First-principles data

tetragonal OsAl₂ [I4/mmm, tetragonal]; revTPSS; heat of formation: -0.54 eV atom⁻¹
alpha-lithium iodate; DFT-PBE; heat of formation: -0.93 eV atom⁻¹ [experiment: formation enthalpy = -120.31 kcal/mol (298 K)]
γ'-molybdenum monocarbide [P6₃/mmc, hexagonal]; RPBE; heat of formation: 0.12 eV atom⁻¹ [experiment: MoC (phase not stated): formation enthalpy = -8.368 kJ/mol, or -0.04336 eV/atom (298 K)]
chalcopyrite cadmium tin arsenide [I4̄2d, tetragonal]; BLYP; heat of formation: -0.15 eV atom⁻¹ [experiment: formation enthalpy = -0.157 eV/atom]
chalcopyrite lithium indium telluride; DFT-r2SCAN; heat of formation: -0.78 eV atom⁻¹
rhombohedral RbTbSe₂ [R3̄m, rhombohedral]; rVV10; heat of formation: -1.76 eV atom⁻¹
orthorhombic silver(I) tungstate [Pnn2, orthorhombic]; vdW-DF3-opt2; heat of formation: -1.36 eV atom⁻¹ [experiment: Ag2WO4 (phase not stated): formation enthalpy = -221.2 kcal/mol (298 K)]
cubic Cd₄As₂I₃ [Pa3̄, cubic]; revPBE; heat of formation: -0.36 eV atom⁻¹
tetragonal pentavanadium trisilicide; DFT-r2SCAN; heat of formation: -0.62 eV atom⁻¹ [experiment: formation enthalpy = -472 kJ/mol, or -0.6115 eV/atom (powder, calorimetry)]
orthorhombic HgCdSBr [Cmmm, orthorhombic]; optB86b-vdW; heat of formation: -0.27 eV atom⁻¹
B11 ZrAg; revPBE+D3; heat of formation: -0.14 eV atom⁻¹
cubic HfPtSn [F4̄3m, cubic]; MACE-MPA-0 (a learned potential that was trained on PBE), at its own relaxed structure and not DFT's; heat of formation: -0.99 eV atom⁻¹